DFT results

MN15 predicts that In$_{3}$PAs$_{2}$ (I$\bar{4}$m2) has a computed min. direct gap of 1.599 eV. As measured, In3PAs2 (alloy, F-43m) has a band gap of 0.7 eV (0 K, transmission edge and photoluminescence).

r²SCAN gives NbMoWPt2Si6 (P1) (P1 order with 100% unlike pairs) a ΔE vs. Cm order of 0.367 meV atom⁻¹.